Simulation summary

1. trigonal Cd₆SSe₄Te (P3m1, #156): DFT-PBEsol (remark: without LO-TO splitting) highest-frequency Γ mode without LO–TO splitting 272 cm⁻¹
2. D022 Pt₃V (I4/mmm, #139): BEEF-vdW magnetization M 0.19 μB per atom; vs measured: saturation moment per atom = 0.025 μB (4.2 K, high-field magnetization to 150 kOe)
3. AgGa2Si5 (C2/m): DFT-PBEsol lowest optical-branch frequency at the BZ center (negative for an imaginary mode) -122.7 cm⁻¹
4. monoclinic ordered HfS₁.₂₅Te₀.₇₅ (Pm, #6): HSE06+D3(BJ) cell volume per atom 24.2 A^3/atom